Computed values

Calculations on Hg₂Zn₃SSe₄ (#160) (with the lattice vectors of Cd₂Zn₃SSe₄) with HISS yield a calculated energy gap of 1.31 eV.

Calculations on YPt₂Ge₂ (#139) with r2SCAN yield a calculated energy gap of 0.00 eV.

Calculations on Cs₂K₂ZnP₂ (#166) (biaxially strained by +1.5% in the (112̄0) plane) with PBEsol yield a calculated energy gap of 0.92 eV.

Calculations on Mg2Hg4TeSe5 (Cm) with HSE06 yield a calculated energy gap of 0.89 eV.

With r2SCAN50, we obtain for pseudowollastonite-type SrSiO₃ (biaxially strained by +0.8% in the (100) plane) a calculated energy gap of 9.60 eV.

With evGW0@r2SCAN, we obtain for CdP2 (I4122) a calculated energy gap of 1.44 eV. When CdP2 (phase not stated) is measured, the band gap is 2.02 eV.

With LDA, we obtain for KLaO₂ (#166) a calculated energy gap of 3.59 eV.

With WC, we obtain for MoN₂ (#194) (under 7.5 GPa) a calculated energy gap of 1.04 eV.

With evGW0@r2SCAN, we obtain for Ba₂AuP (#160) a calculated energy gap of 1.32 eV.

Calculations on NaZnSH (#166) with HSE06 yield a calculated energy gap of 3.92 eV.

Calculations on B2AsSb (R3m) with HSE06 yield a calculated energy gap of 1.28 eV.

Calculations on VRh (#63) with HSE06 yield a calculated energy gap of 0.00 eV.

With HSE06, we obtain for Ba₂Ac₂O₄IBr (#38) a calculated energy gap of 4.29 eV.

Calculations on VIr₃ (#59) with TPSS yield a calculated energy gap of 0.00 eV.

Calculations on IrIn₂ (#12) with HISS yield a calculated energy gap of 0.00 eV.

Calculations on Ca₂YLuCo₄Ge₄ (#12) with PBEsol yield a calculated energy gap of 0.00 eV.

With revTPSS, we obtain for PdNiCuSn (#119) a calculated energy gap of 0.00 eV.

Calculations on zinc-blende CdS (F-43m) with DD-r2SCANH yield a calculated energy gap of 2.60 eV. Experimentally, it has a band gap of 2.42 eV (sphalerite, 298 K).

Calculations on AgGaI₄ (#82) with evGW0@r2SCAN yield a calculated energy gap of 4.52 eV.

With DSH, we obtain for CdGa₂O₄ (#227) (with the lattice vectors of CdIn₂O₄) a calculated energy gap of 2.92 eV.

Calculations on MgCN₂ (#166) (under 12 GPa) with PBEsol yield a calculated energy gap of 3.41 eV.

Calculations on Ag₂LaCu (#216) with LAK yield a calculated energy gap of 0.00 eV.

With PBEsol, we obtain for Ti₄C₂AsP (#187) a calculated energy gap of 0.00 eV.

Calculations on Ba₂CuNiO₄ (#12) (biaxially strained by -3% in the (001) plane) with optB88-vdW yield a calculated energy gap of 0.23 eV.

With HSE06, we obtain for Pt₄AgTiCu₄ (#47) (under 5 GPa) a calculated energy gap of 0.00 eV.

With optB88-vdW, we obtain for AlIn3N2PAs (P1) (-3% uniaxial strain along [001]) a calculated energy gap of 0.16 eV.

With LDA, we obtain for ordered In₀.₄Ga₀.₆N (#119) a calculated energy gap of 0.61 eV. Experiment gives In0.4Ga0.6N (alloy, P63mc) a band gap of 2.05 eV (film, optical transmission).

With vdW-DF-cx, we obtain for HfSiGe2O8 (Cmm2) a calculated energy gap of 2.21 eV.

Calculations on B2 BaTe (under 1.5 GPa) with r2SCAN+D3(BJ) yield a calculated energy gap of 0.99 eV.

With HSE06, we obtain for CuAu-ordered CuAlS₂ (under 3 GPa) a calculated energy gap of 2.96 eV. Experiment gives CuAlS2 (I-42d) at ambient pressure a band gap of 3.5 eV (optical absorption and thermoreflectance).

Calculations on scheelite LuNbO4 (I41/a) (+1% biaxial strain in the (001) plane) with HSE06 yield a calculated energy gap of 5.31 eV.

Calculations on Sr₂AuBiO₆ (#12) with HSE06 yield a calculated energy gap of 2.96 eV.